MACE-MPA-0 (machine-learned potential) run on TaNbRu5Co [Immm], -1.5% uniaxial strain along [100] finished: volume = 14.5 Å³ per atom
MACE-MPA-0 (machine-learned potential) run on FePtB [Ima2] finished: volume = 11.0 Å³ per atom
GGA-PBEsol run on RuVO4 [Cmmm] finished: volume = 9.9 Å³ per atom
DFT-LDA run on 2H-CrSe2, -1% biaxial strain in the (0001) plane finished: volume = 17.7 Å³ per atom
GGA-PBEsol run on rhombohedral Sb [R-3m], at 1.5 GPa finished: volume = 29.0 Å³ per atom [experiment: Sb (R-3m) at ambient pressure: volume 29.99 Å³/atom (78 K, diffraction)]
r²SCAN run on L12 Fe3Pt [Pm-3m], +1% biaxial strain in the (001) plane finished: volume = 12.9 Å³ per atom [experiment: unstrained Fe3Pt (Pm-3m): volume 12.97 Å³/atom (diffraction)]
GGA-PBEsol run on Sn4S5Se2Te [Cm], +1.5% biaxial strain in the (001) plane finished: volume = 25.7 Å³ per atom
optB88-vdW run on CdZnIn4O8 [F-43m], at 20 GPa finished: volume = 12.3 Å³ per atom
PET-MAD-S 1.6 (machine-learned potential) run on Ga2NP [Pmc21] finished: volume = 15.4 Å³ per atom
MACE-MPA-0 (machine-learned potential) run on In2GaPSb2 [Imm2] finished: volume = 30.5 Å³ per atom
GGA-PBE run on CaMg2Sb2 [P-3m1], -1.2% biaxial strain in the (10-10) plane finished: volume = 28.4 Å³ per atom [experiment: unstrained CaMg2Sb2 (P-3m1): volume 28.51 Å³/atom (diffraction)]
r2SCAN+rVV10 run on PbMgSSe [Pm] finished: volume = 24.6 Å³ per atom
rev-vdW-DF2 run on PdN6H12O4 [C2/m] (remark: doubtful: two programs disagree under rev-vdW-DF2) finished: volume = 8.7 Å³ per atom
GGA-PBEsol run on NaLiBr2 [P4/mmm] finished: volume = 23.2 Å³ per atom
PET-OMat-S (machine-learned potential) run on Mg3AsBi [Cmme] finished: volume = 27.5 Å³ per atom
MACE-MPA-0 (machine-learned potential) run on ZrHfO4 [Cmmm] finished: volume = 13.0 Å³ per atom
CHGNet 0.3.0 (machine-learned potential) run on Pb2BiTaO6 [P4/mmm], at 12 GPa finished: volume = 14.4 Å³ per atom
MACE-MPA-0 (machine-learned potential) run on RuIrSi4 [R-3m] (remark: doubtful: it relaxed to a cell whose proportions differ from the given one's by over 8%) finished: volume = 15.5 Å³ per atom
GGA-PBE run on Ba2TiSnO6 [Pmm2] finished: volume = 14.0 Å³ per atom
DFT-LDA run on 2H-WSe2 [P63/mmc], -2.4% biaxial strain in the (0001) plane finished: volume = 18.9 Å³ per atom [experiment: unstrained WSe2 (P63/mmc): volume 20.26 Å³/atom (diffraction)]
r²SCAN run on Mo2Ru3 [P-3m1], at 2.5 GPa finished: volume = 14.4 Å³ per atom
GGA-PBE run on Al3P2As [P3m1] finished: volume = 21.7 Å³ per atom
r²SCAN run on Ag2Nb3S6Te [Amm2] finished: volume = 19.7 Å³ per atom
PBE+D3(BJ) run on VSeTe [P-3m1] finished: volume = 21.7 Å³ per atom
rev-vdW-DF2 run on GaBN2 [Pmm2] finished: volume = 11.4 Å³ per atom
r²SCAN run on GaAl4P4As [R3m], at 8 GPa finished: volume = 19.4 Å³ per atom
PET-OMAD-S (machine-learned potential) run on HfMoN2 [P-3m1] finished: volume = 10.7 Å³ per atom
PET-OMat-S (machine-learned potential) run on BaSr2Nb3O9 [P4/mmm], +0.8% biaxial strain in the (110) plane finished: volume = 14.0 Å³ per atom
GGA-PBE run on DyCr2C2 [C2/c] finished: volume = 12.1 Å³ per atom
PET-OMAD-S (machine-learned potential) run on baddeleyite-type TaNO finished: volume = 10.6 Å³ per atom [experiment: volume 10.76 Å³/atom (diffraction)]
GGA-PBEsol run on Sr2NbSnO6 [P4/mmm] finished: volume = 13.4 Å³ per atom
GGA-PBEsol run on GeSb2Te4 [R-3m], -1.5% uniaxial strain along [1-100] finished: volume = 28.8 Å³ per atom